Calculated properties

Within PBE, NpLi₂Si₂ [#139] is found to have a density of 5.71 g/cm³, an energy above competing phases of 82 meV/atom, a cohesive energy of 3.69 eV/atom and a states at Fermi level of 0.81 per eV per atom.
SnAu₂Gd [#225] was studied in r2SCAN, where its bulk modulus equals 96 GPa.
Within r²SCAN+D4, Pt3O4F4 [C2/m] is found to have a formation energy of -0.95 eV per atom.
ZnCd₂AsI₃ [#38] was studied in r2SCAN, where its formation energy equals -0.55 eV per atom.
CrLaN₃ [#221] was studied in PBE, where its net magnetic moment equals 0.00 μB per atom.
TlZn₂Cd₂As₃ [#194] was studied in r²SCAN+rVV10, where its density equals 6.79 g/cm³, its cohesive energy equals 2.35 eV/atom and its states at Fermi level equals 0.076 per eV per atom.
Within HSE06, LuZrNS2 [P21/c] is found to have a formation energy of -1.97 eV per atom.
CrSBr [#59] was studied in PBEsol+DMFT at 600 K, paramagnetic, where its largest instantaneous local moment along one axis by DMFT equals 3.32 μB, its paramagnet's largest lasting local moment along one axis by DMFT equals 3.1 μB and its gap of the paramagnet by DMFT equals 1.1 eV. Measurements on CrSBr (Pmmn) find an optical gap of 1.37 eV (20 K, exciton resonance from polarised reflectance).
LaMnSi3 [I4mm] was studied in r2SCAN, where its formation energy equals -0.41 eV per atom.
Within HSE06, Pb₃Cs₂S₄ [#15] is found to have a theoretical least direct gap of 2.20 eV.
Within HSE06, GaInCs₂F₆ [#225] is found to have a theoretical least direct gap of 5.26 eV.
Nb2FeP3 [R-3c] was studied in PBE, where its volume equals 15.0 Å³ per atom.
Within r²SCAN+U+rVV10, VTaCs₂Br₆ [#164] is found to have a formation energy of -1.36 eV per atom.
Within PBE, PtMnAs [#216] is found to have a formation energy of -0.26 eV per atom.
Within r²SCAN+rVV10, HgCdSe2 [Pna21] is found to have a theoretical band gap of 0.22 eV.
Within HSE06, Cu₃NaSe₂ [#129] is found to have a theoretical band gap of 0.47 eV.
Within PBE, AuCs₅Te₂ [#194] is found to have a volume of 62.6 Å³ per atom.
Within PBE, SrLiP [#189] is found to have a net magnetic moment of 0.00 μB per atom.
Within PBE, Nb₅Sr₂O₉ [#123] is found to have a shear modulus of 98 GPa and a Young's modulus of 249 GPa.
Ag₂Sr₄C₆Se₅ [#2] was studied in r²SCAN+rVV10, where its volume equals 20.6 Å³ per atom.
Within r²SCANh, Ga₂BeS₄ [#62] is found to have a volume of 19.2 Å³ per atom.
Within HSE06, ZrLi₂Br₄Cl₂ [#9] is found to have a theoretical band gap of 4.07 eV.
Within r2SCAN, BeMn₃Sc₂ [#51] is found to have a volume of 15.9 Å³ per atom.
Ru₈B₇P [#25] was studied in r2SCAN, where its volume equals 10.5 Å³ per atom.
Pd₃CdO₄ [#223] was studied in r2SCAN, where its formation energy equals -0.76 eV per atom.
Sr2YBiO6 [P21/c] was studied in PBE, where its volume equals 15.2 Å³ per atom.
Within r²SCAN+rVV10, CuLuP₂Se₆ [#4] is found to have a formation energy of -0.62 eV per atom.
Within PBE, LiMnVF6 [P312] is found to have a largest atomic moment of 4.16 μB, a magnetisation of 0.34 T and a lead of parallel spins over the best other order of -27 meV per magnetic atom.
LiLuPt2 [Fm-3m] was studied in PBE, where its density equals 13.65 g/cm³, its energy above competing phases equals 21 meV/atom, its cohesive energy equals 5.14 eV/atom and its states at Fermi level equals 0.35 per eV per atom.
Within PBE, Ga₅CoY [#123] is found to have a formation energy of -0.46 eV per atom.
HfRhGe [P-62m] was studied in r2SCAN, where its net magnetic moment equals 0.00 μB per atom.
Within r2SCAN, TmSeO₃Br [#11] is found to have a formation energy of -2.11 eV per atom.